According to SCAN, alpha-PbO2-type titanium dioxide(001) surface (9.9 Å thick film) has an electron affinity of 4.46 eV. Experimentally, TiO2 (phase not stated) has an electron affinity of 4.1 eV.
According to PW91, rhombohedral GaInS₃(11-20) surface [No. 161] (6.4 Å thick film) has an electron affinity of 5.03 eV.
At the PBE0@PBE level, rhombohedral ZnMgO₂(11-20) surface [No. 160] (8.1 Å thick film) shows an electron affinity of 2.96 eV.
At the vdW-DF level, a freestanding sheet of Ga₈Te₃SeS₄ (remark: doubtful) shows an electron affinity of 3.97 eV.
At the HSE06@PBE level, the (110) surface of zinc-blende AlAs [F-43m] (6.1 Å film) shows an electron affinity of 4.82 eV. Measurements on AlAs (F-43m) find an electron affinity of 3.5 eV (300 K).
At the PBE level, a freestanding sheet of alpha-molybdenum trioxide (1 layer thick) shows an electron affinity of 6.54 eV. When MoO3 (Pnma) is measured, the electron affinity is 6.4 eV.
At the PBEsol level, the (11-20) surface of rhombohedral GeSe [R3m] (15.7 Å film) shows an electron affinity of 4.26 eV. Measurements on GeSe (Pnma) find an electron affinity of 4.27 eV (ionisation energy less the band gap).
At the HSE06@PBE level, the (010) surface of GaAl2P3 [Cc] (11.7 Å film) shows an electron affinity of 4.15 eV.
At the PBEsol+D3(BJ) level, rhombohedral GaInPAs(11-20) surface [No. 160] (12.4 Å thick film) shows an electron affinity of 3.97 eV.
According to r2SCAN, the (110) surface of TaAs [I41md] (6.1 Å film) has an electron affinity of 4.10 eV.
According to WC, trigonal Ga₃PAsSb(11-20) surface [No. 156] (4.1 Å thick film) has an electron affinity of 3.85 eV.
According to PBEsol+U, the (100) surface plane of orthorhombic titanium orthosilicate (TiSiO₄) [No. 65] (12.6 Å thick film) has an electron affinity of 5.91 eV.
At the PBE level, rhombohedral Al₂Ga₃P₅(11-20) surface [No. 160] (3.9 Å thick film) shows an electron affinity of 3.73 eV.
At the LDA level, the (100) surface of In3P2As [Imm2] (8.3 Å film) shows an electron affinity of 4.19 eV.
According to PBEsol, the (11-20) surface of B2NP [P3m1] (5.8 Å film) has an electron affinity of 4.49 eV.
At the PW91 level, orthorhombic Zn₃MgO₄(010) surface [No. 38] (7.9 Å thick film) shows an electron affinity of 5.83 eV.
At the PBEsol level, a freestanding sheet of Mo₃Se₂S₄ shows an electron affinity of 4.18 eV.
According to PBE, a freestanding sheet of trigonal lead bromide (PbBr₂) [No. 164] (2-layer-thick film) has an electron affinity of 4.24 eV.
According to PBE, orthorhombic CdAs(001) surface [No. 61] (12.2 Å thick film) has an electron affinity of 4.12 eV.
According to optB86b-vdW, a freestanding sheet of monoclinic Ge₂SSe [No. 11] (1 layer thick) has an electron affinity of 3.48 eV.
According to PBEsol, α-quartz germanium dioxide(0001) surface [No. 154] (7.6 Å thick film) has an electron affinity of 5.56 eV.
At the LDA level, a freestanding sheet of monoclinic Sn₂ZrHfS₈ [No. 6] (2-layer-thick film) shows an electron affinity of 5.63 eV.
At the PBE0@PBE level, the (10-10) surface plane of gallium nitride (GaN) (8.4 Å thick film) shows an electron affinity of 3.54 eV. Experimentally, it has an electron affinity of 4.06 eV ((10-10) face, scanning tunnelling spectroscopy in vacuum).
According to rev-vdW-DF2, a sheet of BiSbSeTe2 [C2/m] (1 layer) has an electron affinity of 4.64 eV.
At the PBEsol level, rhombohedral In₅P₂As₃(11-20) surface [No. 160] (4.2 Å thick film) shows an electron affinity of 3.63 eV.
According to PBE, rh-indium oxide(0001) surface (7.3 Å thick film) has an electron affinity of 4.99 eV. Experimentally, In2O3 (Ia-3) has an electron affinity of 4.5 eV.
At the HSE06@PBE level, alpha-LiFeO2-type lithium indium oxide(001) surface (4.6 Å thick film) shows an electron affinity of 4.35 eV.
At the PBEsol level, tetragonal Al₄GaAs₅(100) surface [No. 82] (9.0 Å thick film) shows an electron affinity of 4.39 eV.
At the PBEsol level, trigonal Pb₆S₅Se(10-10) surface [No. 164] (7.3 Å thick film) shows an electron affinity of 4.22 eV.
According to PBE, the (001) surface of reidite (ZrSiO4) [I41/a] (5.3 Å film) has an electron affinity of 3.27 eV.
At the PBE+D3 level, a freestanding sheet of 2H-tin disulfide (5-layer-thick film) shows an electron affinity of 5.41 eV. Experiment gives SnS2 (P-3m1) an electron affinity of 4.16 eV (single crystal, 300 K, slight surface contamination, possible band bending, XPS and IPES).
According to PBE+D3, tetragonal silicon disulfide(110) surface [No. 122] (11.4 Å thick film) has an electron affinity of 4.34 eV.